First-principles data

PtNiZn2 [Pmmm] was studied in PET-OMat-S (machine-learned potential), where its cell volume per atom equals 13.4 Å³/atom.
Within HSE, an atomically thin sheet of HfZrTiSe<sub>6</sub> is found to have a valence band maximum below the vacuum level of 5.87 eV.
Within GGA-PBEsol, a (11-20)-oriented surface of ordered Mg<sub>0.5</sub>Zn<sub>0.5</sub>O [R3m, #160] (4.8 Å thick) is found to have a γ<sub>surf</sub> of 1.27 J/m².
HfTa<sub>4</sub>C<sub>5</sub> [C2/m, #12] was studied in GGA-PBEsol, where its electronic density of states near the Fermi level (within about 0.4 eV) equals 0.284 states/eV per atom.
Within GGA-PBE, a (11-20)-oriented surface of Ti<sub>2</sub>NBr [P-6m2, #187] (7.7 Å thick) is found to have a WF of 3.63 eV.
SnSiO4 [C2221] was studied in GGA-PBEsol, where its K<sub>0</sub> equals 10 GPa.
Selenium on the bismuth site in zinc-blende GaBi (with 12.5% selenium) was studied in GGA-PBE, where its electronic density of states near the Fermi level (within about 0.4 eV) equals 0.204 states/eV per atom.
In<sub>5</sub>GaSbAs<sub>5</sub> [Cm, #8] was studied in SevenNet-l3i5+D3(BJ) (machine-learned potential), where its isotropic aggregate V<sub>P</sub> equals 3.767 km s⁻¹, its transverse acoustic velocity v<sub>T</sub> in polycrystalline form equals 1.895 km s⁻¹ and its elastic-constant Debye temperature T<sub>D</sub> equals 207.0 K.
SnTi<sub>2</sub>O<sub>6</sub> [C2, #5] was studied in AM05, where its ΔE<sub>f</sub> equals -2.39 eV/atom.
Within GGA-PBEsol, S substituting for N in Zr2CN [P-6m2] (1 in 8) is found to have a lattice parameter along the a axis of 3.243 Å, a cell length c of 11.09 Å, a mean dopant-site bond length (CN = 8) of 2.559 Å and a change in average atomic volume of 2.871 %.
Within GGA-PBE, the (11-20) surface of ZrTe [P-6m2] (7.6 Å film) is found to have a mean nearest-neighbor separation of 2.877 Å, a slab thickness between the outermost nuclei of 6.390 Å and a minimum atomic pair distance r<sub>min</sub> of 2.843 Å.
Within GGA-PBEsol, the (010) surface of NaMnH4 [Cmmm] (6.8 Å film) is found to have an electronic density of states near the Fermi level (within about 0.2 eV) of 0.207 states/eV per atom, a near-E<sub>F</sub> spin polarization of -69.84 % and a largest single-site spin moment (m<sub>max</sub>) of 2.764 μB.
Within r²SCAN, Remeika phase Ca<sub>3</sub>Rh<sub>4</sub>Sn<sub>13</sub> is found to have a ΔE<sub>f</sub> of -0.49 eV/atom.
Within LDA, an atomically thin sheet of Sb<sub>2</sub>SeTe<sub>2</sub> [Pm, #6] (layer count 2) is found to have a computed lowest direct bandgap of 0.444 eV. As measured, bulk Sb2SeTe2 (R-3m) has a band gap of 0.34 eV (296 K, optical transmission).
A (11-20)-oriented surface of ordered AlP<sub>0.5</sub>Sb<sub>0.5</sub> [R3m, #160] (14.4 Å thick) was studied in GGA-PBEsol, where its valence band maximum below the vacuum level equals 4.83 eV.
A (110)-oriented surface of TiWNi<sub>2</sub> [P4/mmm, #123] (5.6 Å thick) was studied in GGA-PBEsol, where its γ<sub>surf</sub> equals 2.70 J/m².